{"compound": "DyWO4Cl", "space_group": "C2/m, monoclinic", "method": "r²SCAN", "remark": "4f levels left out", "pressure coefficient of the band gap dE_g/dP [meV/GPa]": 4.1, "calculated band gap volume deformation potential [eV]": -0.33, "calculated dE_g^dir/d ln V [eV]": -1.08, "bulk modulus under hydrostatic loading [GPa]": 79.0}
{"compound": "CuZrF6 (copper(II) hexafluorozirconate)", "space_group": "I4/mmm, tetragonal", "method": "HSE", "calculated Eg (direct) [eV]": 4.54}
{"compound": "BaNi2Si2", "space_group": "I4/mmm, tetragonal", "method": "r²SCAN", "DOS at the Fermi level [per eV per atom]": 0.47}
{"compound": "CsMnF4", "space_group": "P4/n, tetragonal", "method": "r2SCAN+U", "pressure coefficient of the band gap dE_g/dP [meV/GPa]": -89.0, "calculated band gap volume deformation potential [eV]": 3.67, "calculated dE_g^dir/d ln V [eV]": 3.55, "normalized volume derivative of the magnetic moment, (V/M)(dM/dV)": 0.04, "bulk modulus under hydrostatic loading [GPa]": 41.2, "observed": "bulk modulus 25 GPa (powder, 295 K, energy-dispersive X-ray diffraction under pressure)"}